First-principles data

compound & symmetry & case & functional & remark & result & lab value \\
\hline
ordered Sn$_{0.1875}$Si$_{0.3125}$Ge$_{0.5}$ & #8 & Cm ordering, 46% unlike pairs & GFN1-xTB (tight binding) & - & configurational energy relative to the ordered Cm structure containing 50% unlike pairs 10.55 meV atom⁻¹ & - \\
BiSbTe$_3$ & - & sheet & PBEsol & - & hole effective mass (harmonic mean over directions) 0.474 mₑ & - \\
YRuBi & F-43m & - & SevenNet-0 (machine-learned potential) & - & G$_H$ 25.84 GPa; Hill Young's modulus E$_H$ 70.33 GPa; elastic tensor component C$_{11}$ 128.0 GPa; elastic tensor component C$_{12}$ 62.15 GPa; elastic tensor component C$_{44}$ 21.96 GPa; VRH Poisson's ratio 0.361 & - \\
AlAsIn$_3$Sb$_3$ & #6 & - & PBE & - & mass per unit volume 5.118 g/cc; average nearest-neighbor distance 2.720 Å; a 7.444 Å; b-axis length 4.506 Å; lattice parameter c 7.849 Å; β (conventional cell) 90.27 degrees & - \\
CdHgSTe & P3m1 & +1.2% uniaxial strain along [0001] & PBEsol & - & V/N 29.6 Å³/atom & - \\
CrN$_6$NbZr$_4$ & #164 & - & PBEsol & - & density of states within about 0.4 eV of the Fermi energy 0.341 states/eV per atom; spin polarization P close to the Fermi level -6.29 %; largest local magnetic moment (spin contribution) 1.909 Bohr magnetons & - \\
Ca$_2$LaNbO$_6$ & #25 & - & PBEsol & doubtful & hole effective mass (harmonic mean over directions) 2.886 mₑ & - \\
ordered Hf$_{0.5}$Zr$_{0.5}$O$_2$ & #59 & +1.6% uniaxial strain parallel to [100] & PBEsol & - & strain-induced change in total energy 1.968 meV atom⁻¹; σ$_{uniaxial}$ (tensile > 0) 3.775 GPa & - \\
Ge$_2$Hg$_3$MgSe$_8$ & #5 & under biaxial strain of +0.8% in the (001) plane & PET-OMat-S (machine-learned potential) & - & V/N 28.3 Å³/atom & - \\
Nb5Ti3N8 & P2/m & -2% uniaxial strain along [010] & PBEsol & - & longest Nb bond length in the first coordination shell 2.213 Å; mean transverse normal strain 0.640 % & - \\
CoFe & #65 & +1% uniaxial strain parallel to [001] & PET-OMat-S (machine-learned potential) & - & V/N 11.4 Å³/atom & unstrained CoFe (Pm-3m): volume = 11.66 Å³/atom (diffraction) \\
Cd$_2$Mg$_2$Te$_5$Zn & #160 & - & LDA & - & enthalpy of formation -0.55 eV/atom & - \\
BCo$_2$V$_4$ & #227 & - & PBE & - & magnetic moment per atom 0.24 μB per atom & - \\
MgO$_6$Zn$_5$ & #8 & under biaxial strain of -3.6% in the (001) plane, other dimensions fixed & PBE & - & average nearest-neighbor distance 1.949 Å; shortest Zn nearest-neighbour distance 1.954 Å; longest Zn bond length in the first coordination shell 1.963 Å & - \\
α-O$_2$Te & #92 & -3.6% uniaxial strain parallel to [110] & WC & - & V/N 13.9 Å³/atom & unstrained O2Te (P41212): volume = 14.66 Å³/atom (diffraction) \\
CdK$_2$O$_6$Se$_2$ & #166 & - & HSE06@PBE & - & calculated band gap 5.06 eV & band gap = 4.77 eV (powder, UV-vis diffuse reflectance) \\
CoS$_6$Sr$_2$W & #225 & - & PBE & - & a 9.413 Å; mass per unit volume 4.862 g/cc; average nearest-neighbor distance 2.532 Å; shortest S nearest-neighbour distance 2.326 Å; longest S bond length in the first coordination shell 2.380 Å & - \\
Hf$_2$N$_7$Ti$_5$ & #12 & C2/m ordering, 43% unlike pairs & PBE & - & calculated band gap 0.00 eV & - \\
BrISn & - & sheet, fixed PbBrI cell & PBEsol & - & min. optical phonon freq. at Γ (imag. as negative) 59.98 cm⁻¹ & - \\
Bi2S3 & Pnma & +2% uniaxial strain along [010] & PBE+D3(BJ) & - & effective mass of electrons 0.37 mₑ & Bi2S3 (Pnma): electron mass = 0.76 m_e (polycrystal, 3.4e+19 carriers per cm³, 295 K) \\
GaAlAs2 & Cm & - & AM05 & - & V/N 22.9 Å³/atom & - \\
InAlN2 & I-42d & +2.4% biaxial strain in the (001) plane & PBEsol & doubtful & static dielectric constant ε$_0$ 11.3 & - \\
CHf$_2$N$_2$Nb & #107 & - & LDA & - & density of states within about 0.2 eV of the Fermi energy 0.290 states/eV per atom & - \\
Co$_6$TaW & #187 & - & MACE-MPA-0 (machine-learned potential) & without LO-TO splitting & ω$_{max}$(Γ) 266 cm⁻¹ & - \\
ordered Ge$_{0.25}$Si$_{0.75}$ & #160 & under biaxial strain of +3% in the (0001) plane & PBE & - & min. optical phonon freq. at Γ (imag. as negative) 94.50 cm⁻¹ & - \\
sinoite (N$_2$OSi$_2$) & - & -1% uniaxial strain parallel to [100] & PBEsol & - & calculated band gap 4.91 eV & - \\
B$_4$N$_3$P & #187 & - & PBEsol & - & effective mass of electrons 0.07 mₑ & - \\
hexagonal delafossite CuO$_2$Sc & - & - & rigid-ion Morse (force field) & without LO-TO splitting & ω$_{max}$(Γ) 865 cm⁻¹ & - \\
Y2Sc2InN5 & Cm & - & LAK & - & hole effective mass (harmonic mean over directions) 0.503 mₑ & - \\
LaYNi2Se6 & P4/mmm & - & PBE & - & density of states within about 0.2 eV of the Fermi energy 0.589 states/eV per atom & - \\
Ba$_2$O$_6$RuTi & #123 & under biaxial strain of +1% in the (100) plane & PET-OMat-S (machine-learned potential) & - & strain-induced change in total energy 2.204 meV atom⁻¹; mean in-plane stress σ$_∥$ (positive = tensile) 2.679 GPa & - \\
Bi$_2$Se$_3$ & - & sheet, under an in-plane biaxial strain of +3% & PBE & - & average nearest-neighbor distance 2.949 Å; vertical distance between the top and bottom atoms 6.815 Å; shortest Se nearest-neighbour distance 2.903 Å; longest Se bond length in the first coordination shell 3.132 Å & - \\